First-principles data

NOTi10 (P-1), uniaxial strain ∥ [001]: -1%; r2SCAN; density of states within about 0.4 eV of the Fermi level: 0.761 states/eV per atom; energy relative to the unstrained cell: 0.888 meV/atom; uniaxial stress, positive in tension: -2.048 GPa
1T-PdSe2 (P-3m1), +2% uniaxial strain along [1-100]; LAK (remark: doubtful: it relaxed to a cell whose proportions differ from the given one's by over 8%); calculated band gap: 0.00 eV; vs experiment: unstrained PdSe2 (Pbca): band gap = 0.4 eV (powder, resistivity)
Co5Cu (Cmmm), biaxially strained by +2.25% in the (100) plane, cell otherwise fixed; PBEsol; calculated band gap: 0.00 eV
Cu2ZnGeSe4 (Pmn21); r2SCAN; calculated band gap: 0.20 eV; vs experiment: Cu2ZnGeSe4 (tetragonal): band gap = 1.63 eV